DFT results

Compound & Space group & System & experimental value & Theory & Remark & Result \\
\hline
tetragonal Al4 Co1 Cr3 & P4/mmm & - & - & PET-OMat-S (machine-learned potential) & - & mean atomic volume 13.3 Å^3/atom \\
YSc4InN6 & P2/m & - & - & r2SCAN & - & E_form -1.77 eV/atom \\
monoclinic Ag2 Ba1 F8 Ir1 & P2/m & ε_biax = +3% in the (100) plane & - & r2SCAN & - & density of states N(E) averaged over approximately E_F ± 0.4 eV 0.342 states/eV per atom; spin polarization near the Fermi level -52.81 %; largest single-site spin moment (m_max) 0.686 μ_B; energy relative to the unstrained structure 5.609 meV per atom; mean biaxial stress (tension positive) 2.257 GPa \\
double perovskite barium manganese tungstate & - & - & highest zone-centre phonon 810 cm⁻¹ (powder, Raman) & MACE-MPA-0 (machine-learned potential) & not the ground state; without LO-TO splitting & ω_max(Γ) 772 cm^-1 \\
orthorhombic Cu2 Ti1 & Cmcm & - & - & r2SCAN+rVV10 & - & density of states N(E) averaged over approximately E_F ± 0.2 eV 0.511 states/eV per atom \\
rhombohedral N5 V1 Zr4 & R-3m & - & - & PET-OMAD-S (machine-learned potential) & - & G_H 130.3 GPa; VRH Young's modulus 332.9 GPa; elastic constant C11 402.0 GPa; elastic constant C12 151.5 GPa; elastic constant C13 190.3 GPa; elastic constant C33 378.5 GPa \\
tetragonal Co3 Pd5 & P4/mmm & - & - & BEEF-vdW & - & mean atomic volume 14.1 Å^3/atom \\
tetragonal Cl1 Lu1 O4 Sb2 & P4/mmm & - & - & PBEsol & - & elastic constant C13 36.73 GPa; elastic constant C33 105.9 GPa; elastic constant C44 30.47 GPa; ν (Hill average) 0.267; aggregate compressional wave velocity V_P 4.638 km/s; transverse acoustic velocity v_T in polycrystalline form 2.615 km/s \\